Calculated properties

At the DFT (r2SCAN) level, ScPtCo2 [P4/mmm] shows a volume per atom of 14.2 A^3/atom.
At the rev-vdW-DF2 level, OCl2 [I4_1/amd] (under an applied pressure of 0.5 GPa) shows a volume per atom of 20.0 A^3/atom.
According to SevenNet-l3i5 (machine-learned potential), Mg2AgF5 [Cmcm] has a volume per atom of 13.1 A^3/atom.
At the DFT (r2SCAN) level, Li2HPS4 [P1] (under uniaxial strain of -1% in the [100] direction) shows a volume per atom of 18.8 A^3/atom.
At the DFT (PBEsol) level, Zn3Sn2Se2Te3 [C2/m] shows a volume per atom of 24.2 A^3/atom.
In experiments on YTe (Fm-3m), the volume is 28.57 Å³/atom (diffraction). According to DFT (r2SCAN), YTe [P-6m2] has a volume per atom of 29.6 A^3/atom.
As measured, AgSbS16F6 (C2/c) has a volume of 21.92 Å³/atom (diffraction). According to DFT (LDA), AgSbS16F6 [C2/c] has a volume per atom of 19.4 A^3/atom.
At the EAM (force field) level, FePdPt2Ni4 [P-4m2] (at 12 GPa) shows a volume per atom of 11.6 A^3/atom.
According to BEEF-vdW, Hf3C2Sb [P6_3/mmc] ((0001) plane strained biaxially by -0.75%) has a volume per atom of 15.6 A^3/atom.
According to PET-MAD-S 1.6 (machine-learned potential), TaMoSi3C5 [P3m1] has a volume per atom of 11.6 A^3/atom.
When unstrained BiVO4 (Pbcn) is measured, the volume is 13.44 Å³/atom (diffraction). At the hybrid DFT (HSE06) level, tetragonal scheelite BiVO4 (under uniaxial strain of -3% in the [001] direction) shows a volume per atom of 12.5 A^3/atom.
At the hybrid DFT (HSE06) level, pyrite-type SiN2 (under uniaxial strain of +2.4% in the [001] direction) shows a volume per atom of 7.3 A^3/atom.
In experiments on CsAuS2O8 (P21/c), the volume is 16.11 Å³/atom (diffraction). At the MACE-MPA-0 (machine-learned potential) level, CsAuS2O8 [P-1] shows a volume per atom of 17.6 A^3/atom.
At the PET-OMat-S (machine-learned potential) level, Sn6PdSe2 [P-62m] shows a volume per atom of 25.8 A^3/atom.
In experiments on C6H4ClN3 (P-1), the volume is 10.63 Å³/atom (100 K, diffraction). According to PET-MAD-S 1.6+D3(BJ) (machine-learned potential), C6H4ClN3 [P-1] has a volume per atom of 10.7 A^3/atom.
Measurements on unstrained AlAsO4 (P3121) find a volume of 13.66 Å³/atom (diffraction). According to DFT (r2SCAN), AlAsO4 [C222_1] ((001) plane strained biaxially by -3%) has a volume per atom of 14.4 A^3/atom.
At the rev-vdW-DF2 level, NbZrSe2Te2 [Cm] shows a volume per atom of 25.5 A^3/atom.
According to DFT (PBEsol), Mg3PN3 [P6_3/mmc] (under an applied pressure of 3 GPa) has a volume per atom of 12.7 A^3/atom.
At the DFT (PBEsol) level, In2AlGa2P4As [Cm] shows a volume per atom of 22.6 A^3/atom.
Experimentally, C12H9NOS2 (P21/c) has a volume of 11.04 Å³/atom (100 K, diffraction). According to HSE06+D3, C12H9NOS2 [P21/c] has a volume per atom of 11.1 A^3/atom.
At the SevenNet-l3i5 (machine-learned potential) level, α-NiMoO4 ((100) plane strained biaxially by +1.6%) shows a volume per atom of 13.0 A^3/atom.
According to PET-MAD-S 1.6 (machine-learned potential), Ca3In2O6 [I4/mmm] has a volume per atom of 14.5 A^3/atom.
According to DFT (LDA), WMoS4 [P-6m2] has a volume per atom of 17.0 A^3/atom.
Measurements on AlSb (F-43m) find a volume of 28.86 Å³/atom (diffraction). According to DFT (r2SCAN), AlSb [Cm] has a volume per atom of 25.6 A^3/atom.
At the MACE-MPA-0 (machine-learned potential) level, Mg2CuO2Cl2 [I4/mmm] shows a volume per atom of 15.5 A^3/atom.
Experiment gives Zn2SiO4 (Imma) a volume of 9.90 Å³/atom (diffraction). According to DFT (PBEsol), Zn2SiO4-V has a volume per atom of 9.9 A^3/atom.
According to PET-OMat-S (machine-learned potential), TiFe3Al2 [P4/mmm] (-1.2% biaxial strain in the (001) plane) has a volume per atom of 12.1 A^3/atom.
At the DFT (r2SCAN) level, Hf2V [C2/m] shows a volume per atom of 19.3 A^3/atom.
According to MEAM (force field), PtCu [Pmmn] (remark: doubtful: it relaxed to a cell whose proportions differ from the given one's by over 8%) has a volume per atom of 13.8 A^3/atom.
At the DFT (PBEsol) level, SrTaH7 [P2_1/m] shows a volume per atom of 9.4 A^3/atom.
According to hybrid DFT (HSE06), Na2Pt4SeS5 [Cm] has a volume per atom of 21.2 A^3/atom.
At the DFT (LDA) level, Hg2Ga3AlIn2 [Immm] shows a volume per atom of 20.5 A^3/atom.